Simulation summary

With hybrid DFT (HSE06), we obtain for ferroelectric orthorhombic HfO2 a bulk modulus in HSE06 of 222 GPa, a shear modulus in HSE06 of 120 GPa and a Young's modulus in HSE06 of 305 GPa. Experimentally, HfO2 (P21/c) has a shear modulus of 109.2 GPa (powder, sonic resonance at room temperature). Experimentally, HfO2 (PbCl2 type, Pnma) has a bulk modulus of 340 GPa. Experimentally, HfO2 (phase not stated) has a Young's modulus of 220 GPa.